Calculated properties

formula & symmetry & system & method & calculated bandgap energy [eV] & lab value \\
\hline
ordered In₀.₂₅Al₀.₇₅P₀.₇₅As₀.₂₅ & Pmm2, no. 25 & +0.75% isotropic strain within the (001) plane & HISS & 2.41 & - \\
ZnBaO₂ & Cmcm, no. 63 & +1% isotropic strain within the (010) plane & rSCAN & 2.76 & - \\
CuAg₄ & Immm, no. 71 & - & DFT-HSE06 & 0.00 & - \\
HfSnSi₂O₈ & Cmm2, no. 35 & - & DFT-HSE06 & 4.68 & - \\
In4GaAs5 & Imm2 & - & optB88-vdW & 0.00 & In0.8Ga0.2As (alloy, zinc blende, F-43m): band gap 0.56 eV (film, 77 K, photoluminescence) \\
Ni₂GeO₄ & Fd3̄m, no. 227 & biaxially strained by +2% in the (001) plane, cell otherwise fixed & r2SCAN+rVV10 & 2.03 & - \\
Pd₂B & Pnnm, no. 58 & [001] axis strained uniaxially by +1% & MN15-L & 0.00 & - \\
ZnCd₂STe₂ & Cm, no. 8 & - & DFT-HSE06 & 1.59 & - \\
HfZrS4 & P2/m & -2% uniaxial strain along [010] & CAM-B3LYP & 4.25 & - \\
CoCu & P63/mmc & - & DFT-PBEsol & 0.00 & - \\
TlZr₂ & I4/mmm, no. 139 & - & DFT-HSE06 & 0.00 & - \\
ordered Al₀.₇₅In₀.₂₅Se & Pm3̄m, no. 221 & - & AM05 & 0.00 & - \\
WAl₂O₆ & P3̄1m, no. 162 & under 2.5 GPa pressure & DFT-HSE06 & 3.83 & - \\
Nb₄B₂SnSe & P6̄m2, no. 187 & keeping the Nb₄B₂SnS lattice & DFT-HSE06 & 0.00 & - \\
Al₂O₃ & R3̄, no. 148 & - & GW (G₀W₀@HSE06) & 9.45 & Al2O3 (α, R-3c): band gap 8.8 eV (300 K) \\
Na₂KSb & Fm3̄m, no. 225 & - & GW (G₀W₀@PBE) & 1.67 & band gap 1.0 eV \\